Computed values

Formula & Space group & Case & expt. & Method & Remark & Result \\
\hline
orthorhombic AuBi$_{8}$Pd & C222, #21 & -1% biaxial strain parallel to (100) & - & PET-OMat-S (machine-learned potential) & - & strain-induced change in total energy 1.274 meV per atom; average in-plane stress (tensile positive) -0.710 GPa \\
orthorhombic AlAs$_{2}$In$_{2}$Sb & Imm2, #44 & - & - & LDA & - & distance from arsenic to the furthest atom in its first coordination sphere 2.628 angstrom \\
Cd4SSeTe2 & Pm, no. 6 & +3% biaxial strain in (001), no Poisson relaxation & - & PW91 & - & calculated band gap 0.00 eV \\
rhombohedral AgCrSeTe & R3m, #160 & +3% biaxial strain parallel to (0001) & - & PBEsol & - & strain component in the direction normal to (0001) -2.134 % \\
orthorhombic HISe$_{2}$Y$_{2}$ & Pmm2, #25 & - & - & PET-MAD-S 1.6 (machine-learned potential) & - & frequency of the lowest Γ-point optical mode (negative values denote imaginary frequencies) 33.33 cm⁻¹ \\
Co3Al4 & C2/m & - & - & PBEsol & - & calculated band gap 0.00 eV \\
monoclinic CNa$_{2}$O$_{7}$PSn & P2$_{1}$/m, #11 & - & - & LDA & - & D(E) averaged from about 0.4 eV below to about 0.4 eV above E$_{F}$ 0.163 states/eV per atom \\
tetragonal CoFe$_{2}$Ni & I$\bar{4}$m2, #119 & +2.4% strain along [110], no Poisson relaxation & - & PBEsol & - & net magnetization 1.83 Bohr magnetons per atom \\
AlGaIn2S6 & P-6m2 & - & - & revPBE+D3(BJ) & - & calculated lowest direct band-gap energy E$_{dir}$ 0.403 eV \\
rhombohedral Pb$_{2}$Rh$_{3}$Se$_{2}$ & R$\bar{3}$m, #166 & - & - & PBE & doubtful: it includes the strain energy of another functional's geometry & formation energy -0.25 eV/atom \\
hexagonal C$_{5}$Mo$_{3}$Ta$_{2}$ & P$\bar{6}$m2, #187 & - & - & SevenNet-l3i5 (machine-learned potential) & - & C44 144.1 GPa \\
hexagonal As$_{4}$Si$_{3}$ & P6$_{3}$/m, #176 & - & - & PBE & doubtful & C44 11.18 GPa; Poisson's ratio (Voigt–Reuss–Hill average) 0.355; polycrystalline longitudinal elastic wave velocity v$_{l}$ 4.551 km/s; transverse elastic wave velocity in the polycrystal 2.155 km/s; Debye temperature derived from elastic moduli 245.3 K \\
Bi2O2Te & R3m & at 2 GPa & - & HSE06@PBE & - & calculated lowest direct band-gap energy E$_{dir}$ 0.712 eV \\
rhombohedral InO$_{3}$Sc & R32, #155 & (0001) in-plane biaxial strain of +3%, no out-of-plane cell relaxation & - & PBE & - & strain-induced change in total energy 27.42 meV per atom; average in-plane stress (tensile positive) 10.66 GPa \\
BaZrS3 & P63/mmc & - & - & PET-OMat-S (machine-learned potential) & - & frequency of the lowest Γ-point optical mode (negative values denote imaginary frequencies) -107.1 cm⁻¹ \\
YNbO4 & P21/c & - & - & PBE & - & direction-averaged hole mass m$_{h}$ (harmonic mean) 4.201 mₑ \\
cubic EuH$_{2}$ (europium(II) hydride) & Fm$\bar{3}$m, #225 & - & - & PBEsol & - & lattice parameter a 5.473 angstrom; ρ$_{calc}$ 6.240 g/cm3; mean distance to the closest neighbouring atom 2.370 angstrom \\
tetragonal HfO$_{9}$Sr$_{3}$Zr$_{2}$ & P4/mmm, #123 & +1% strain applied along the [001] axis & - & HSE06@PBE & - & calculated lowest direct band-gap energy E$_{dir}$ 5.612 eV \\
Mn3SnC & P-4m2 & - & Mn3SnC (cubic antiperovskite, Pm-3m): ordered moment 2.4 μB (powder, for Mn, neutron diffraction) & PBE & - & D(E) averaged from about 0.4 eV below to about 0.4 eV above E$_{F}$ 0.943 states/eV per atom; maximum local spin moment 2.061 μ_B \\
Mo2SSeTe2 & P3m1, no. 156 & biaxially strained by +1.5% in the (0001) plane & - & SevenNet-0+D3(BJ) (machine-learned potential) & - & mean atomic volume 21.9 Å3/atom \\
Ti4CN3 & Pmmm & +4.5% biaxial strain in the (001) plane, other dimensions held & - & PBEsol & - & mean distance to the closest neighbouring atom 2.158 angstrom; shortest bond length from Ti to its first coordination sphere 2.152 angstrom; distance from titanium to the furthest atom in its first coordination sphere 2.204 angstrom \\
TiSiC2 & R3m & - & - & HSE06+D3(BJ)-ATM & - & calculated band gap 2.09 eV \\
trigonal Cd$_{2}$MgSeTe$_{2}$ & P3m1, #156 & - & - & PET-MAD-S 1.6 (machine-learned potential) & - & formation energy -0.81 eV/atom \\
hexagonal GaN (gallium nitride) & P6$_{3}$/mmc, #194 & external pressure of 3 GPa & GaN (P63mc) at ambient pressure: band gap 3.39 eV (bulk) & GW (G0W0 from PBE) & - & calculated lowest direct band-gap energy E$_{dir}$ 2.845 eV \\